Calculated properties

Ag1 Li1 Mg1 Se3 Si1 Te1 (space group P1, triclinic) was studied in evGW0@PBEsol, where its calculated direct band gap equals 2.566 eV.
CoMoN2 (space group P63mc) was studied in LDA, where its net spin moment equals 0.20 Bohr magnetons per atom.
La3Rh2In3 (space group P-62m) was studied in r²SCAN, where its density ρ equals 7.817 g/cc, its ⟨d_NN⟩ equals 3.034 angstrom, its a equals 7.711 angstrom, its length of lattice vector c equals 3.989 angstrom and its average of the 12 shortest interatomic distances from the La site equals 3.385 angstrom.
Within HISS, In1 Se2 Y1 (space group R3m, rhombohedral) is found to have a calculated band gap E_g of 1.35 eV.
Within GGA-PBEsol, Fe1 Mn2 V3 (space group P4/mmm, tetragonal) is found to have an elastic modulus C13 of 159.6 GPa, an elastic modulus C33 of 462.5 GPa, an elastic modulus C44 of 91.73 GPa, a largest on-site spin moment of 0.537 Bohr magnetons, an isotropic Poisson ratio (VRH) of 0.313 and a longitudinal wave speed c_L in a polycrystal of 7.240 km/s.
Within HSE, Pd2AgSn2 (space group P-3m1) is found to have an enthalpy of formation of -0.49 eV/atom.
Ca1 Li2 (space group Fd-3m, cubic) (on the lattice of CaAl2) was studied in HSE12s, where its electronic DOS in a window of about ±0.2 eV centered on the Fermi energy equals 0.685 states/eV per atom.
When C1 O2 (alpha-C1 O2 (cubic), Pa-3) is measured, the highest zone-centre phonon is 2344 cm⁻¹ (film, 65 K, infrared transmission spectroscopy). Within r²SCAN, C1 O2 (space group C2, monoclinic) (remark: without LO-TO splitting) is found to have a top zone-centre optical mode of 1316 cm^-1.
In the lab, Cu3 Sb1 Se4 (I-42m) shows a formation enthalpy of -178.6 kJ/mol (powder, 298 K, EMF). Cu3 Sb1 Se4 (space group P-43m, cubic) was studied in HSE (remark: doubtful: it includes the strain energy of another functional's geometry), where its enthalpy of formation equals -0.26 eV/atom.
Mg2 O8 Sb2 Sr1 (space group R-3, rhombohedral) (on the lattice of SrMg2P2O8) was studied in r²SCAN (remark: without LO-TO splitting), where its top zone-centre optical mode equals 868 cm^-1.
ilmenite CdSnO3 (space group R-3) was studied in WC (remark: doubtful: it includes the strain energy of another functional's geometry), where its enthalpy of formation equals -1.59 eV/atom.
Within GGA-PBEsol, Co4 Fe1 Mn1 (space group P6/mmm, hexagonal) (+2.4% uniaxial strain along [0001], other dimensions held) (remark: doubtful) is found to have a net spin moment of 0.68 Bohr magnetons per atom.
Measurements on unstrained SnSe (Fm-3m) find a volume of 27.27 Å³/atom (diffraction). rock-salt SnSe (+1.2% uniaxial strain along [110]) was studied in BEEF-vdW, where its atomic volume equals 28.9 A^3/atom.
Au3 Ga1 La2 (space group Pmm2, orthorhombic) (on the lattice of Sr2Au3Ga) was studied in HSE (remark: without LO-TO splitting), where its top zone-centre optical mode equals 193 cm^-1.
La4 Sc1 (space group R-3m, rhombohedral) (at 2 GPa) was studied in optB88-vdW, where its atomic volume equals 33.3 A^3/atom.
Within r2SCAN+D3(BJ), Be1 Cd1 O2 (space group P-4m2, tetragonal) is found to have a static dielectric constant κ of 11.3.